Calculations on ordered LiNb0.5Ta0.5O3 (R3) with DFT (LDA) yield a volume of 10.6 Å³ per atom. Calculations on LiAg3Cl4 (C2/m) (+1.5% biaxial strain in the (001) plane) with DFT-PBEsol yield a theoretical band gap of 1.20 eV. Calculations on HfSnS2Se2 (P3m1) with PBE+D3(BJ) yield a theoretical smallest direct gap of 1.224 eV. Calculations on ErGa3 (Pm-3m) (at 5 GPa) with AM05+U yield a volume of 17.1 Å³ per atom. In the lab, ErGa3 (Pm-3m) at ambient pressure shows a volume of 18.67 Å³/atom (diffraction). With PW91, we obtain for Nb3V3SnGe (Pmm2) (remark: doubtful: it includes the strain energy of another functional's geometry) a formation energy of -0.14 eV per atom. With PET-OMAD-S (machine-learned potential), we obtain for PtNi3Ge2Si2 (Pm) (at 3 GPa) a volume of 13.0 Å³ per atom. With DFT-PBEsol, we obtain for Fe7Co (Im-3m) a formation energy of -0.01 eV per atom. Calculations on AgNiRhF6 (P42nm) with PBE+U yield a largest spin moment on one atom of 1.850 μB. With DFT-PBEsol, we obtain for Pd2ZnBi (Fm-3m) (remark: without LO-TO splitting) a highest zone-center phonon frequency of 125 cm⁻¹. Calculations on RuPdSi4 (R-3m) (+0.5% biaxial strain in the (0001) plane) with DFT-PBE yield a strain normal to the (0001) plane of -0.600 %. With DFT-PBEsol, we obtain for ordered Mg0.5Hg0.5S (R3m) (remark: without LO-TO splitting) a highest zone-center phonon frequency of 328 cm⁻¹. With DFT-PBE, we obtain for Cs4SnPI3 (P-6m2) (+0.5% uniaxial strain along [0001]) a lattice constant a of 11.01 Å, a lattice constant c of 5.023 Å, a density of 3.345 g/cm³, a mean distance to the nearest neighbour of 3.499 Å, a shortest distance from Cs to its first shell of neighbours of 3.546 Å and a longest distance from Cs to its first shell of neighbours of 4.345 Å. Calculations on Ge2Sb2Te5 (Cm) (-3% biaxial strain in the (001) plane) with RPBE yield a theoretical band gap of 0.00 eV. In the lab, unstrained Ge2Sb2Te5 (hexagonal, P-3m1) shows an optical gap of 0.5 eV. Calculations on ordered GeS1.75Se0.25 (R3m) with GW (G0W0@PBE) (remark: doubtful: the step to a band edge, which was taken from another method's bands, may not hold here) yield a theoretical smallest direct gap of 0.772 eV. With DFT-PBEsol, we obtain for MoSeTe (Amm2) a theoretical band gap of 0.57 eV. With SCAN, we obtain for Al5NP4 (Imm2) a hole mass (harmonic mean over directions) of 0.437 m_e.